When KIBr2 (P63/mmc) is calculated with rev-vdW-DF2, the reciprocal of the direction-averaged inverse hole effective mass is 1.830 m_e, the second-order elastic constant C11 is 8.56 GPa, the second-order elastic constant C12 is 6.84 GPa, the second-order elastic constant C13 is 10.60 GPa and the second-order elastic constant C33 is 27.01 GPa.

When Sc₄Te₃SeS₃ (C2) is calculated with PBEsol, the cell volume per atom is 23.2 Å³ per atom.

When Al5As2Sb3 (I-4m2) (+2% biaxial strain in the (001) plane) is calculated with r²SCANh, the calculated minimum direct band gap is 1.455 eV.

When CaTlSbBr₂F₄ (C2) is calculated with PBEsol (remark: doubtful), the m_e* is 0.68 m_e.

When post-perovskite MgGeO₃ (+0.75% [010] uniaxial strain) is calculated with HSE06, the calculated minimum direct band gap is 4.709 eV. Experimentally, unstrained MgGeO3 (Pbca) has an optical gap of 5.68 eV (polycrystal, 295 K, diffuse reflectance).

We ran GW (G₀W₀@HSE06) on In₂O₃ (R-3) (+1.5% shear, axes [11-20] and [1-100]) and found that its calculated band gap is 3.01 eV. In experiments on unstrained In2O3 (Ia-3), the band gap is 2.8 eV (indirect).

When MgLa3Y2 (P4/mmm) is calculated with PBEsol, the mean density of states in a window of roughly ±0.2 eV centred on E_F is 1.424 states/eV per atom, the shear modulus (VRH average) is 15.88 GPa, the Hill-averaged Young's modulus is 41.22 GPa, the second-order elastic constant C11 is 57.74 GPa, the second-order elastic constant C12 is 10.06 GPa and the second-order elastic constant C13 is 32.63 GPa.

When InAl₂P₃ (Imm2) (using the InAl₂As₃ cell parameters) is calculated with GLLB-SC, the calculated band gap is 2.79 eV.